Formula; Space group; Case; expt.; Method; Remark; Result
matlockite (PbFCl); P4/nmm; (100) surface, 8.1 Å film; -; RPBE; -; electron affinity 2.87 eV
Cd2STe; #160; (11-20)-oriented surface, 4.4 Å thin film; -; PBE0@PBE; -; ionization energy 6.62 eV
ε-InSe; -; isolated sheet, layer count 3; InSe (layered, R3m): electron affinity = 4.45 eV (few layers); PBE+D3(BJ); -; electron affinity 4.66 eV
GaHg; #198; (0 0 1)-oriented surface, 11.4 Å thin film; -; PBE; -; computed band gap 0.00 eV
Hf2ZrS6; -; isolated sheet; -; HSEsol; -; "computed widest gap near the Fermi level 1.885 eV; computed gap between filled and empty levels 1.885 eV"
perovskite CaSnO3; -; (0 0 1)-oriented surface, 5.6 Å thin film; CaSnO3 (Pnma): ionisation energy = 8.207 eV (film, 17 nm, in situ UPS); LDA; -; ionization energy 5.38 eV
Mg3HgS3Se; Pm; neutral Se vacancy, 32-atom cell, from the pure elements; -; PET-OMat-S (machine-learned potential); -; formation energy 1.40 eV
In2SeS; P-6m2; -; -; PET-OMat-S+D3(BJ) (machine-learned potential); -; volume 27.9 Å³/atom
GaSb-I; -; substitutional As impurity at the Sb site, 1 in every 16 substituted; -; PBE+D3(BJ); -; computed gap between filled and empty levels 0.000 eV
RhCo; -; (100) slab, t_film ≈ 8 Å, surface ∥ parent {0001}_hex, Al replacing the outermost Co; -; AM05; -; "density of states within about 0.2 eV of the Fermi level 1.151 states/eV per atom; spin polarisation near the Fermi level -24.58 %; largest spin moment on one atom 1.600 μB"
CoAg; #187; (11-20)-oriented surface, 9.3 Å thin film; -; r2SCAN; doubtful; spin polarisation near the Fermi level -56.25 %
In2GaP2As; Imm2; (010) surface, 12.3 Å film; -; PBEsol; -; surface energy 0.71 J/m2